| formula | symmetry | case | functional | result | experiment |
|---|---|---|---|---|---|
| ordered GeSe₀.₅Te₀.₅ | Cm, No. 8 | +1.5% uniaxial strain along [010], other dimensions held | DFT-LDA | computed E_gap 0.34 eV | - |
| Al₂BaB₂O₇ | R32, No. 155 | +3% biaxial strain in the (0001) plane | GGA-PBEsol | computed min. direct gap 4.620 eV | unstrained Al2BaB2O7 (R32): optical gap = 6.19 eV |
| tantala | Cmmm, No. 65 | +2% uniaxial strain along [010], other dimensions held | PET-OMAD-S (machine-learned potential) | lowest zone-center optical phonon frequency (negative if imaginary) 42.60 cm^-1 | - |
| AlIn₅P₆ | Pm, No. 6 | - | GGA-PBE | shortest In nearest-neighbour distance 2.550 Å; maximum distance from In to its first-shell neighbors 2.618 Å | - |
| lithium bismuthate | R3̄c, No. 167 | - | DFT-LDA | volume 11.6 Å^3/atom | - |
| Zn6As3BrCl2 | P31m | - | PBE+D3(BJ) | volume 24.2 Å^3/atom | - |
| ordered K₃Ta₀.₅Nb₀.₅Se₈ | C2, No. 5 | +2% biaxial strain in the (001) plane, other dimensions held | SevenNet-0 (machine-learned potential) | energy relative to the unstrained structure 1.477 meV/atom; average of the two in-plane principal stresses (tension taken as positive) 0.370 GPa | - |
| AuCr₂O₄ | Fd3̄m, No. 227 | - | r²SCAN | maximum spin magnetic moment on a single atom 2.830 Bohr magnetons | - |